DFT results

Na2CrO4 (space group R-3) (-1% biaxial strain in the (0001) plane) was studied in PET-OMat-S (machine-learned potential), where its volume equals 16.1 Å^3/atom. In the lab, unstrained Na2CrO4 (Cmcm) shows a volume of 13.84 Å³/atom (diffraction). Within PBEsol, YMn₂SnSi (space group No. 107) is found to have a volume of 17.4 Å^3/atom. Mo₃NbW₂Ag₂ (space group No. 25) (at 3 GPa) was studied in MACE-MPA-0 (machine-learned potential), where its volume equals 16.4 Å^3/atom. γ-MgH₂ was studied in TM, where its volume equals 9.6 Å^3/atom. When MgH2 (P42/mnm) is measured, the volume is 10.27 Å³/atom (diffraction). V₇Ni (space group No. 229) was studied in BEEF-vdW, where its volume equals 13.1 Å^3/atom. Within r2SCAN, Re₂GaC (space group No. 194) is found to have a volume of 12.5 Å^3/atom. Hf2Zr6ON (space group Fm-3m) (+0.5% uniaxial strain along [110]) was studied in SevenNet-0 (machine-learned potential), where its volume equals 18.8 Å^3/atom. RuCu₃Al₃ (space group No. 160) (+1% uniaxial strain along [11-20]) was studied in PET-MAD-S 1.6 (machine-learned potential), where its volume equals 13.5 Å^3/atom. Within r2SCAN, InSbO₄ (space group No. 65) is found to have a volume of 12.3 Å^3/atom. Within PBEsol, SC16 GaAs (+0.8% biaxial strain in the (001) plane) is found to have a volume of 21.0 Å^3/atom. Measurements on unstrained GaAs (F-43m) find a volume of 22.59 Å³/atom (diffraction). Within EAM (force field), Ti₄Al₃ (space group No. 191) (-1% uniaxial strain along [11-20]) is found to have a volume of 16.7 Å^3/atom. Ca₂Sr₂SiGe (space group No. 115) (at 3 GPa) was studied in HSE06, where its volume equals 31.6 Å^3/atom. SrO (space group No. 194) (-1% biaxial strain in the (11-20) plane) was studied in PBEsol, where its volume equals 16.4 Å^3/atom. As measured, unstrained SrO (Fm-3m) has a volume of 17.18 Å³/atom (diffraction). CoAu2PdIn (space group P3m1) was studied in MACE-MPA-0 (machine-learned potential), where its volume equals 18.5 Å^3/atom. HfTa (space group No. 221) was studied in PBEsol, where its volume equals 19.3 Å^3/atom. Within BEEF-vdW, InGa₂ (space group No. 139) (+1% biaxial strain in the (001) plane) (remark: doubtful: the k-mesh, or the interpolation on it, may be too coarse) is found to have a volume of 23.1 Å^3/atom. NbNi (space group Pmma) (+1.2% uniaxial strain along [001]) was studied in PBEsol, where its volume equals 13.8 Å^3/atom. ZrPd₇ (space group No. 225) (at 3 GPa) was studied in HSE06, where its volume equals 15.3 Å^3/atom. Hf2CAs (space group P63/mmc) (-1% biaxial strain in the (0001) plane) was studied in HSE06, where its volume equals 15.6 Å^3/atom. CsBrI₆ (space group No. 166) was studied in LDA, where its volume equals 42.2 Å^3/atom. Within r2SCAN, TaNbCo₄ (space group No. 164) (P-3m1 order with 38% unlike pairs) is found to have a volume of 12.9 Å^3/atom. C₈H₇BrO₂ (space group No. 2) was studied in r2SCAN+D3(BJ)-ATM, where its volume equals 10.5 Å^3/atom. Experiment gives C8H7BrO2 (P-1) a volume of 10.70 Å³/atom (173 K, diffraction). ZrNi₂Sn (space group No. 194) was studied in PBEsol, where its volume equals 15.6 Å^3/atom. Experiment gives ZrNi2Sn (Fm-3m) a volume of 15.38 Å³/atom (diffraction). Within r2SCAN, V3Mn3Sb2 (space group R32) (remark: doubtful: a missing or small moment may come from starting with too little spin, or none) is found to have a volume of 13.7 Å^3/atom. LaCu₄In (space group No. 65) was studied in PBEsol, where its volume equals 17.0 Å^3/atom. Within r2SCAN, AgCu (space group R-3m) (+1.5% uniaxial strain along [0001]) is found to have a volume of 14.7 Å^3/atom. Ba₂SrPbTe₄ (space group No. 10) was studied in N12, where its volume equals 39.0 Å^3/atom. TiAg (space group No. 123) was studied in PBEsol, where its volume equals 16.3 Å^3/atom. In the lab, it shows a volume of 17.17 Å³/atom (diffraction). Within PBEsol, Cd₃ZnS₃Te (space group No. 156) (at 3 GPa) is found to have a volume of 24.3 Å^3/atom. Within r2SCAN+D3(BJ), CF₃I (space group No. 64) (at 1 GPa) is found to have a volume of 18.5 Å^3/atom. Within PBEsol, Cr₂Fe (space group No. 164) is found to have a volume of 11.0 Å^3/atom. Within PBEsol, La2Y3PdPt (space group P-1) (+1.5% biaxial strain in the (001) plane) is found to have a volume of 27.4 Å^3/atom.